Mn3Cr2Ge3O12 (Ia-3d): calculated and measured properties

### Volume
| source | value | notes |
|---|---|---|
| r2SCAN+U | 10.93 Å³/atom | calculated |
| lab | 10.80 Å³/atom | 293 K, diffraction |

### Curie temperature
| source | value | notes |
|---|---|---|
| r2SCAN+U | 16 K | calculated |
| lab | 3.68 K | garnet |

### Density
| source | value | notes |
|---|---|---|
| r2SCAN+U | 5.16 g/cm³ | calculated |
| lab | 5.197 g/cm³ | garnet, X-ray density |

### Net moment
| source | value | notes |
|---|---|---|
| r2SCAN+U | 1.05 μB/atom | calculated |
| lab | 0.51 μB | saturation moment per atom, garnet, extrapolated to 0 K; not saturated at 60 kOe |